With rVV10, we obtain for marcasite-type RuAs2 (space group Pnnm) a lattice constant a of 5.544 Å, a lattice constant b of 6.314 Å and a lattice constant c of 3.053 Å. Measurements on RuAs2 (Pnnm) find a = 5.428, b = 6.183, c = 2.969 Å (diffraction, on the paper's own axes).